First-principles data

cubic Cu$_{2}$Se (Pn-3m), at p = 1.5 GPa by DFT-PBEsol → electron effective mass 0.25 m_e
cubic Pb$_{2}$ScNbO$_{6}$ (Fm-3m) by DFT-PBEsol → formation energy -2.34 eV/atom
HfO2 (Pca21), +3% uniaxial strain along [100] by HSE06@PBE → theoretical smallest direct gap 6.528 eV [measured: unstrained HfO2 (monoclinic, P21/c): smallest direct gap = 5.61 eV (powder, 300 K, diffuse reflectance)]
In4B2P3Sb3 (P3m1) by PET-OMAD-S (machine-learned potential) (remark: without LO-TO splitting) → highest zone-center phonon 665 cm-1
trigonal Li$_{2}$RhScO$_{4}$ (P-3m1), at p = 7.5 GPa by DFT-PBEsol → lattice constant a 3.106 Å, lattice constant c 10.91 Å, density 4.113 g/cm³, mean distance to the nearest neighbour 1.807 Å, shortest distance from O to its first shell of neighbours 1.723 Å, longest distance from O to its first shell of neighbours 1.727 Å
tetragonal In$_{3}$Ga$_{2}$P$_{5}$ (I-4m2), uniaxial [100] strain of -2.4% by DFT-PBE → volume 23.8 Å³/atom
rhombohedral Bi$_{2}$RuFeO$_{6}$ (R3), (0001) plane strained biaxially by -1% by DFT-PBEsol → strain normal to the (0001) plane 2.002 %
layered perovskite Sr$_{2}$Nb$_{2}$O$_{7}$ (Cmc2$_{1}$) by SCAN → electron effective mass 0.97 m_e
BaCaZr2O6 (Amm2) by PBE0@PBE → theoretical smallest direct gap 6.352 eV
tetragonal ScGaAl$_{2}$N$_{4}$ (P4mm), uniaxial ε_[100] = -3%, ε$_{⊥}$ = 0 by DFT-PBE → theoretical smallest direct gap 0.574 eV
Bi2FeInO6 (R3) by MACE-MPA-0 (machine-learned potential) → elastic constant C44 35.00 GPa, Poisson's ratio (Hill average) 0.325, longitudinal speed of sound in a polycrystal 4.226 km/s, transverse speed of sound in a polycrystal 2.151 km/s, elastic Debye temperature 297.4 K
cubic GeSe by DFT-r2SCAN → volume 22.0 Å³/atom [measured: GeSe (Pnma): volume = 22.57 Å³/atom (diffraction)]
trigonal Ga$_{2}$AlP$_{3}$ (P3m1) by DFT-r2SCAN → hole mass (harmonic mean over directions) 0.260 m_e
monoclinic Hf$_{2}$Ta$_{3}$WC$_{6}$ (Cm), +2% (001) biaxial strain, out-of-plane dimension fixed by DFT-PBE → density of states within about 0.4 eV of the Fermi level 0.322 states/eV per atom, energy relative to the unstrained cell 19.34 meV/atom, mean in-plane stress, positive in tension 13.06 GPa
orthorhombic Hf$_{2}$ZrNbO$_{8}$ (Amm2), (010) plane strained biaxially by +0.5% by DFT-PBEsol → volume 10.8 Å³/atom
trigonal GeSi$_{3}$ (P3m1), (10-10) plane strained biaxially by -1% by DFT (LDA) (remark: without LO-TO splitting) → highest zone-center phonon 509 cm-1 [measured: Si0.75Ge0.25 (diamond-type random alloy, Fd-3m): highest zone-centre phonon = 502 cm⁻¹ (film, 300 K, Raman scattering)]
monoclinic HgGaS$_{2}$Cl (P2/m), in the CdGaS$_{2}$Cl lattice by DFT-PBE → mean distance to the nearest neighbour 2.496 Å, mean distance from the Hg site to its 6 nearest neighbours 2.732 Å
1T-SnSSe, uniaxial [11-20] strain of +1.2% by PBEsol+D3 → theoretical band gap 0.38 eV [measured: SnSSe (alloy, P-3m1): band gap = 1.59 eV (nanostructure, diffuse reflectance)]
In2ClBr (P4/mmm) by DFT-PBE → hole mass (harmonic mean over directions) 0.274 m_e
tetragonal HfNbCN (P4/mmm) by MACE-MPA-0 (machine-learned potential) → lowest optical phonon at the zone centre (negative if imaginary) 134.4 cm⁻¹
tetragonal ScGaAlN$_{3}$ (I4mm) by DFT-PBEsol (remark: doubtful) → electron effective mass 0.25 m_e
monoclinic Sn$_{4}$SSe$_{3}$ (Pm), at p = 6 GPa by DFT (LDA) (remark: doubtful: the gap is so narrow that the bands may be crossed or inverted) → theoretical smallest direct gap 0.623 eV [measured: Sn4SSe3 (alloy, Pnma) at ambient pressure: band gap = 0.94 eV (300 K)]
tetragonal Ni$_{2}$PCl (P-4m2), (001) plane strained biaxially by +1% by MACE-MPA-0 (machine-learned potential) → volume 16.8 Å³/atom
monoclinic Sb$_{3}$AlB$_{2}$P$_{6}$ (Cm), in the Ga$_{3}$AlB$_{2}$P$_{6}$ lattice by DFT-r2SCAN → theoretical band gap 0.00 eV